First-principles data

Task: estimate the HSEsol result for KCrS₂(112̄0) surface in P3̄m1 (5.4 Å thick).
Answer: largest single-site spin moment (m_max) 3.184 μ_B

Q: What does r²SCAN+rVV10 give for MgV2O2F6 in C2?
A: The largest single-site spin moment (m_max) is 0.849 μ_B.

Q: What does r²SCAN give for Nb substituting for Ca in Ca2Al2O5 in Ima2 (1 in 8) (remark: doubtful: two programs disagree under PBEsol)?
A: The largest single-site spin moment (m_max) is 1.644 μ_B.

Q: What does r²SCAN+D3(BJ) give for neutral iodine on the calcium site in CaCdI₄ in C2/m (36 atoms per supercell) (remark: doubtful)?
A: The largest single-site spin moment (m_max) is 1.158 μ_B.

In experiments on Ca2CuFeO3Se (P-42m), the ordered moment is 4.02 μB (for Fe, 8 K, neutron powder diffraction).
Task: estimate the HSE03 result for Ca₂CuFeO₃Se in P4/nmm.
Answer: largest single-site spin moment (m_max) 4.030 μ_B

Q: What does DFT-LDA give for rock-salt NpN(001) surface (9.6 Å thick) (remark: doubtful: differences from other cells or methods may come from unequal k-meshes, smearings or other settings)?
A: The largest single-site spin moment (m_max) is 2.696 μ_B.

Q: What does HSE give for Ba₂CoB₂O₆(100) surface in C2/m (8.3 Å thick) (remark: not the ground state)?
A: The largest single-site spin moment (m_max) is 2.690 μ_B.

Task: estimate the PBEsol+SOC result for Mg₂CoWO₆ in R3.
Answer: largest single-site spin moment (m_max) 2.525 μ_B and maximum absolute site-resolved orbital moment m_orb 0.172 μ_B

Q: What does r²SCAN give for PdNiF₆(112̄0) surface in R3̄ (4.9 Å thick)?
A: The largest single-site spin moment (m_max) is 1.706 μ_B.

Q: What does DFT-LDA give for an isolated sheet of Mg₂VI₆ in P3̄1m (thickness of 2 layers)?
A: The largest single-site spin moment (m_max) is 2.478 μ_B.

Task: estimate the r²SCAN result for Zr₈CrFe₂Pt in C222 (remark: doubtful).
Answer: largest single-site spin moment (m_max) 2.192 μ_B

Task: estimate the r²SCAN result for EuHBr in P4/nmm.
Answer: largest single-site spin moment (m_max) 6.816 μ_B

Task: estimate the PBEsol+SOC result for Co substituting for Ag (site 1 of 2) in Ag2HgGeTe4 in I-4 (1 in 8).
Answer: largest single-site spin moment (m_max) 1.704 μ_B and maximum absolute site-resolved orbital moment m_orb 0.309 μ_B

Task: estimate the AM05 result for a neutral gallium monovacancy (site 1 of 5) in InGa₅AlAs₇ in R3m (42 atoms per supercell).
Answer: largest single-site spin moment (m_max) 0.234 μ_B

Task: estimate the r²SCAN+rVV10 result for CrGaF₄ in C2/c.
Answer: largest single-site spin moment (m_max) 2.552 μ_B

Task: estimate the DFT-LDA result for HgMnF6 in C2/m.
Answer: largest single-site spin moment (m_max) 2.636 μ_B

Task: estimate the HISS result for ScInMnSe3 in Cmcm (remark: not the ground state).
Answer: largest single-site spin moment (m_max) 4.389 μ_B

Q: What does GGA-PBEsol give for the (11-20) surface of Ta2VO6 in P-31m (10.3 Å film)?
A: The largest single-site spin moment (m_max) is 1.713 μ_B.

Q: What does r²SCAN+rVV10 give for the (100) surface of β-RbCrCl3 in C2/m (18.0 Å film) (remark: not the ground state)?
A: The largest single-site spin moment (m_max) is 3.584 μ_B.

In experiments on MnCu4Sn (F-43m), the ordered moment is 4.7 μB (for Mn, at 22 K, by neutron diffraction).
Q: What does HISS give for MnCu₄Sn in Cm?
A: The largest single-site spin moment (m_max) is 4.572 μ_B.

Q: What does rev-vdW-DF2 give for a neutral H interstitial in RbBeCl3 in C2/m (30-atom cell) (remark: doubtful: differences from other cells or methods may come from unequal k-meshes, smearings or other settings)?
A: The largest single-site spin moment (m_max) is 0.335 μ_B.

Task: estimate the r²SCAN+rVV10 result for VMnAl₂(110) surface in F4̄3m (16.6 Å thick) (remark: doubtful).
Answer: largest single-site spin moment (m_max) 3.353 μ_B

Q: What does HSEsol give for Ag₂PdCoF₆(110) surface in P1̄ (6.4 Å thick)?
A: The largest single-site spin moment (m_max) is 3.215 μ_B.

Q: What does B3LYP give for a neutral native iodine interstitial in Ra₂AsI in R3̄m (28 atoms per supercell) (remark: doubtful: differences from other cells or methods may come from unequal k-meshes, smearings or other settings)?
A: The largest single-site spin moment (m_max) is 0.324 μ_B.